Simulation summary

MgGa3 (I4/mmm), V_{Ga}[0] center (site 1 of 2), 36-atom cell, Mg-rich growth conditions
functional: GGA-PBEsol
formation energy: 0.32 eV

TiTa2Nb3Ge3 (R3)
functional: PET-OMat-S (machine-learned potential)
remark: doubtful: the cell and its end members may not have kept one structure
energy of mixing from TiNb5Ge3 and TiTa5Ge3 in the R3 structure: -3.309 meV/atom

SnGeSi (P-3m1)
functional: WC
density of states within about 0.4 eV of the Fermi level: 0.225 states/eV per atom

PbSbO2I (Cmcm)
functional: MS0
calculated band gap: 1.91 eV
observed: PbSbO2I (alloy, I4/mmm): band gap = 2.48 eV (UV/Vis diffuse reflectance)

Nb9Mo7 (Pm-3m), Ta substituting for Nb (next to 8 Nb), 1 in 18
functional: PET-MAD-S 1.6 (machine-learned potential)
substitution energy: -0.05 eV

Pt2S3Se (C2/m), 2D slab, N = 2 layers
functional: DFT-LDA
hole mass (harmonic mean over directions): 0.953 m_e

Y2Rh2Zn (Immm)
functional: HSE
remark: doubtful: it includes the strain energy of another functional's geometry
formation energy: -0.94 eV per atom

LaCuO3 (P21/c)
functional: SevenNet-0 (machine-learned potential)
lowest optical phonon at the zone centre (negative if imaginary): 56.10 cm⁻¹